{"formula": "cubic vanadium cobalt silicide VCoSi", "sg": "F-43m", "xc": "LDA", "bulk modulus [GPa]": 219}
{"formula": "open-framework elemental silicon (Si24)", "sg": "Cmcm", "xc": "HSE", "computed lowest direct band-gap energy E_dir [eV]": 1.161, "experiment": "smallest direct gap 1.51 eV (single crystal, optical absorption)"}
{"formula": "NbN", "sg": "Fm-3m", "xc": "optB88-vdW", "DOS within ~0.2 eV of EF [states/eV per atom]": 0.467, "mean Fermi speed [10⁵ m/s]": 8.405}
{"formula": "cubic intermetallic TiPd₂Zn", "sg": "Fm-3m", "xc": "GGA-PBEsol", "volume [Å³ per atom]": 14}
{"formula": "GaYO3", "sg": "P3m1", "xc": "MACE-MPA-0+D3(BJ) (machine-learned potential)", "lowest q = 0 optical phonon frequency ν_opt (minus sign if imaginary) [cm⁻¹]": 103.2}
{"formula": "tetragonal rubidium chromium bromide Rb₃CrBr₆", "sg": "I4/mmm", "xc": "GGA-PBEsol", "density [g/cm^3]": 3.361, "⟨dNN⟩ [Å]": 2.737, "cell parameter a [Å]": 8.158, "lattice parameter c [Å]": 11.70, "Br-site bond distance averaged over the first neighbor shell [Å]": 2.489}
{"formula": "tetragonal Mg₂N₄SiSn", "sg": "I-4", "xc": "vdW-DF-C09", "direction-averaged hole mass mh (harmonic mean) [m₀]": 1.062}
{"formula": "tetragonal lanthanum magnesium germanide LaMgGe", "sg": "I4₁md", "xc": "r²SCAN", "volume [Å³ per atom]": 26}
{"formula": "orthorhombic ordered Si₀.₅Ge₀.₂₅Sn₀.₂₅", "sg": "Pmm2", "xc": "PBE0", "remark": "doubtful: the step to a band edge, which was taken from another method's bands, may not hold here", "computed lowest direct band-gap energy E_dir [eV]": 1.525}
{"formula": "CaF2-type nickel disilicide", "case": "+3.6% uniaxial strain parallel to [001]", "xc": "GGA-PBEsol", "volume [Å³ per atom]": 13, "experiment": "unstrained NiSi2 (Fm-3m): volume 13.17 Å³/atom (diffraction)"}
{"formula": "SnGe3O4", "sg": "Pm", "xc": "LDA", "direction-averaged hole mass mh (harmonic mean) [m₀]": 0.579}
{"formula": "rhombohedral CuInSe₂ (copper indium selenide)", "sg": "R3m", "case": "-1.5% equibiaxial strain in (10-10)", "xc": "MACE-MPA-0 (machine-learned potential)", "strain energy [meV per atom]": 2.756, "average of the two in-plane principal stresses (tension taken as positive) [GPa]": -1.183}
{"formula": "Zn2MnP2O9", "sg": "I4cm", "xc": "PBE+U", "formation energy from the elements [eV atom⁻¹]": -2.2}
{"formula": "rhombohedral intermetallic PdNi", "sg": "R-3m", "case": "at the lattice parameters of CoNi", "xc": "LDA", "total magnetic moment per atom [μ_B/atom]": 0.4}
{"formula": "tetragonal CrS₂ (chromium disulfide)", "sg": "I-42d", "xc": "rev-vdW-DF2", "remark": "doubtful: the cells may be in different spin or electronic states, so their differences needn't come from the stated change", "formation energy from the elements [eV atom⁻¹]": -0.4}
{"formula": "orthorhombic TiSiO₄ (titanium orthosilicate)", "sg": "Pmn2₁", "xc": "MACE-MPA-0 (machine-learned potential)", "volume [Å³ per atom]": 9}
{"formula": "orthorhombic intermetallic TiMo", "sg": "Cmmm", "case": "shear strain of +3.6% between the [100] and [010] directions", "xc": "EAM (force field)", "remark": "doubtful: it relaxed to a cell whose proportions differ from the given one's by over 8%; without LO-TO splitting", "ω_max(Γ) [cm⁻¹]": 294}
{"formula": "hexagonal Co₆Ge₃Si₃Zr", "sg": "P-6m2", "xc": "GGA-PBEsol", "formation energy from the elements [eV atom⁻¹]": -0.6}
{"formula": "trigonal GaInPSb", "sg": "P3m1", "case": "+1.2% equibiaxial strain in (0001)", "xc": "MACE-MPA-0+D3(BJ) (machine-learned potential)", "volume [Å³ per atom]": 28}
{"formula": "B5NP4", "sg": "R3m", "xc": "GGA-PBE", "remark": "doubtful", "average electron effective mass [m₀]": 0.35}
{"formula": "tetragonal ordered Mo₀.₅W₀.₅Se₃", "sg": "P4mm", "xc": "GGA-PBE", "remark": "doubtful", "DOS within ~0.2 eV of EF [states/eV per atom]": 0.323}
{"formula": "CaZrO3", "sg": "R-3", "xc": "GGA-PBE", "density [g/cm^3]": 4.263, "⟨dNN⟩ [Å]": 2.114, "cell parameter a [Å]": 5.612, "lattice parameter c [Å]": 15.36, "shortest interatomic distance involving Zr [Å]": 2.058, "experiment": "CaZrO3 (perovskite type, Pnma): density 4.621 g/cm³ (X-ray cell volume)"}
{"formula": "Ru4GeSi3", "sg": "R3", "xc": "PET-OMAD-S (machine-learned potential)", "volume [Å³ per atom]": 13}
{"formula": "tetragonal ordered Mg₀.₅Zn₀.₅O", "sg": "P4/mmm", "xc": "PBE0@PBE", "computed lowest direct band-gap energy E_dir [eV]": 5.601, "experiment": "Mg0.5Zn0.5O (alloy, P63mc): band gap 4.5 eV (film)"}